{"formula": "Sn2Cr3Se8", "sg": "C2/m, monoclinic", "xc": "MACE-MPA-0 (machine-learned potential)", "atomic volume [Å³/atom]": 24.2}
{"formula": "Ta7Cu6", "sg": "R-3m, rhombohedral", "xc": "r2SCAN", "mean density of states in a window of roughly ±0.4 eV centred on E_F [states/eV per atom]": 0.725}
{"formula": "cation-ordered rock-salt Li3NbO4", "xc": "HSE06", "atomic volume [Å³/atom]": 9.2, "experimental value": "volume = 9.30 Å³/atom (295 K, diffraction)"}
{"formula": "SnPtS3Te", "sg": "P3m1, trigonal", "case": "uniaxial strain ∥ [11-20]: -0.8%", "xc": "r2SCAN+rVV10", "computed band-gap energy [eV]": 0.00}
{"formula": "Rh5Co", "sg": "P4/mmm", "case": "-3% uniaxial strain along [001], other dimensions held", "xc": "r2SCAN", "mean density of states in a window of roughly ±0.4 eV centred on E_F [states/eV per atom]": 1.185, "largest single-site spin moment (m_max) [Bohr magnetons]": 2.034}
{"formula": "C8H8Br4", "sg": "P21/c, monoclinic", "xc": "r2SCAN+D3(BJ)", "atomic volume [Å³/atom]": 13.1, "experimental value": "volume = 13.40 Å³/atom (173 K, diffraction)"}
{"formula": "MgLi2SiS2Se2", "sg": "C2, monoclinic", "xc": "PBEsol", "frequency of the lowest Γ-point optical mode (negative values denote imaginary frequencies) [cm⁻¹]": 80.14, "mean high-frequency relative permittivity": 4.738, "static refractive index n(0) averaged over directions": 2.177}
{"formula": "Zr2PtNiSi2", "sg": "R3m", "xc": "r2SCAN", "m_e* [m_e]": 1.48}
{"formula": "PbZn2SeTe2", "sg": "P3m1, trigonal", "xc": "r2SCAN", "atomic volume [Å³/atom]": 31.2}
{"formula": "V3Mo3Ge2", "sg": "Pmm2, orthorhombic", "xc": "r2SCAN", "atomic volume [Å³/atom]": 14.2}
{"formula": "C5H5ClIP", "sg": "P21/m, monoclinic", "xc": "r2SCAN+D3(BJ)", "ρ [g cm⁻³]": 2.051, "mean NN distance [Å]": 1.297, "unit-cell edge length a [Å]": 7.808, "unit cell dimension b [Å]": 6.450, "c-axis length [Å]": 8.428, "β angle of the conventional unit cell [°]": 99.68}
{"formula": "W2CoPt9", "sg": "P4/mmm, tetragonal", "xc": "PBEsol", "magnetization M [μB/atom]": 0.11}